DFT results

[DFT (PBEsol)] Sr2GeTiO6 (space group P-3m1): V/N = 12.9 Å3/atom
[optB88-vdW] In4Cl3Br (space group P4/mmm), under an applied pressure of 3 GPa: V/N = 26.1 Å3/atom
[MACE-MPA-0 (machine-learned potential)] ZnSnPAs (space group I212121), -2% biaxial strain parallel to (001): V/N = 24.3 Å3/atom
[SevenNet-0 (machine-learned potential)] rubidium trifluorocadmate (space group Pm-3m): V/N = 18.3 Å3/atom
[DFT (PBEsol)] FeCoB2 (space group P21/m), -1% biaxial strain parallel to (100): V/N = 7.5 Å3/atom
[DFT (PBEsol)] α-GeTe (space group R3m), -1.5% biaxial strain in the (0001) plane: V/N = 25.8 Å3/atom [expt.: unstrained GeTe (Fm-3m): volume = 26.81 Å³/atom (diffraction)]
[revPBE] Zr2Nb2CrC5 (space group R-3m) (remark: doubtful): V/N = 11.5 Å3/atom
[EAM (force field)] Fe2PtPdNi4 (space group Pmmm): V/N = 11.9 Å3/atom
[DFT (PBEsol)] Ga2InN3 (space group R3), -0.8% uniaxial strain along [0001]: V/N = 12.6 Å3/atom
[DFT (PBE)] hcp wolfram: V/N = 16.5 Å3/atom [expt.: W (Im-3m): volume = 15.85 Å³/atom (diffraction)]
[PET-OMAD-S (machine-learned potential)] Zn4Te3S (space group P1): V/N = 25.7 Å3/atom
[CHGNet 0.3.0 (machine-learned potential)] HfZr2SnO8 (space group Amm2): V/N = 11.7 Å3/atom
[MACE-MPA-0 (machine-learned potential)] Mg3CdO4 (space group C2/m): V/N = 10.7 Å3/atom
[PBE+D3(BJ)] In3GaTe2Se2 (space group P3m1), +2% biaxial strain parallel to (0001): V/N = 31.6 Å3/atom
[DFT (PBE)] In2Al2P3As (space group Amm2): V/N = 24.1 Å3/atom
[DFT (PBEsol)] Al2O3 (space group Pna21), +1% biaxial strain in the (001) plane: V/N = 9.2 Å3/atom [expt.: unstrained Al2O3 (Pna21): volume = 9.03 Å³/atom (diffraction)]
[DFT (PBE)] tetragonal perovskite strontium tin oxide: V/N = 13.7 Å3/atom [expt.: SrSnO3 (Pnma): volume = 13.07 Å³/atom (diffraction)]
[MACE-MPA-0 (machine-learned potential)] CoFePt3Ni3 (space group P-4m2): V/N = 13.1 Å3/atom
[PBE+U] EuY2ReC7 (space group Cmcm): V/N = 13.1 Å3/atom
[GFN1-xTB (tight binding)] WMo3Se8 (space group Pmm2), +2.25% uniaxial strain along [100] (remark: doubtful: it relaxed to a cell whose proportions differ from the given one's by over 8%): V/N = 20.1 Å3/atom
[PET-OMat-S (machine-learned potential)] CoCuIn2 (space group P-6m2): V/N = 17.2 Å3/atom
[revPBE] WCrSiN (space group Pmm2) (remark: doubtful): V/N = 12.1 Å3/atom
[DFT (PBE)] Ni2AsBr (space group P-6m2): V/N = 16.8 Å3/atom
[PET-OMAD-S+D3(BJ) (machine-learned potential)] Ga2Al4AsPSb4 (space group P3m1): V/N = 25.4 Å3/atom